HSE06 gives a sheet of HfTiSiGeTe8 a calculated band gap of 1.16 eV.
When WO3 (P21/c) is measured, the volume is 13.24 Å³/atom (diffraction). PET-OMat-S (machine-learned potential) gives tungsten trioxide (WO<sub>3</sub>) (space group P1) (remark: doubtful) a volume of 16.5 Å³ per atom.
LAK gives CsCuVN2 (space group P-4m2) a density of states within about 0.2 eV of the Fermi level of 0.194 states/eV per atom, a spin polarisation near the Fermi level of 85.66 % and a largest spin moment on one atom of 1.089 μB.
r2SCAN predicts that orthorhombic WSnO<sub>4</sub> (+1.2% biaxial strain in the (010) plane) has an energy relative to the unstrained cell of 1.571 meV/atom and a mean in-plane stress, positive in tension of 1.802 GPa.
PBEsol gives Tl2SiF6 (space group Fm-3m) (-3% biaxial strain in the (111) plane, other dimensions held) a calculated band gap of 4.70 eV.
PBEsol predicts that InGa<sub>2</sub>N<sub>3</sub> (space group I-4m2) (remark: doubtful) has a static permittivity of 12.3.
LAK gives MoZrN2 (space group P63/mmc) a calculated band gap of 0.00 eV.
PET-OMat-S (machine-learned potential) predicts that TbCuIn (space group P-62m) (-2.25% biaxial strain in the (0001) plane, other dimensions held) has an energy relative to the unstrained cell of 12.54 meV/atom and a mean in-plane stress, positive in tension of -4.296 GPa.
MACE-MPA-0 (machine-learned potential) gives BiVN2F2 (space group Cmmm) a volume of 14.6 Å³ per atom.
PBEsol gives Nb3WO8 (space group Cmmm) (-2% biaxial strain in the (010) plane) a volume of 11.1 Å³ per atom.
GW (G0W0 from PBE) gives Na<sub>2</sub>SrSnO<sub>4</sub> (space group P-6m2) a calculated smallest direct gap of 2.632 eV.
PBE gives spinel tin nitride (at 12 GPa) a mean electron mass of 0.12 electron masses.
PBE predicts that Ge<sub>3</sub>Si<sub>2</sub>C (space group P3m1) (-0.5% biaxial strain in the (0001) plane) has a lattice constant a of 3.736 Å, a lattice constant c of 9.305 Å, a density of 4.224 g/cm³, a mean distance to the nearest neighbour of 2.211 Å, a shortest distance from Ge to its first shell of neighbours of 2.007 Å and a longest distance from Ge to its first shell of neighbours of 2.444 Å.
When Fe (bct, I4/mmm) is measured, the saturation moment per atom is 2.2 μB (40 K, 0.8 nm film on MgO(001), Au capped, polarised neutron reflection). SCAN predicts that iron (Fe) (space group I4/mmm) (-1% biaxial strain in the (001) plane) has a net moment of 0.00 μB per atom.
PBEsol predicts that Co<sub>6</sub>HgSn (space group R-3m) has a density of 11.03 g/cm³, a mean distance to the nearest neighbour of 2.510 Å, a lattice constant a of 4.152 Å, a lattice constant c of 20.37 Å and a mean distance from the Co site to its first shell of neighbours of 2.617 Å.
In experiments on CoPt (P4/mmm), the volume is 13.34 Å³/atom (diffraction). PBEsol gives fct CoPt (spins alternating (001) planes) a volume of 12.9 Å³ per atom.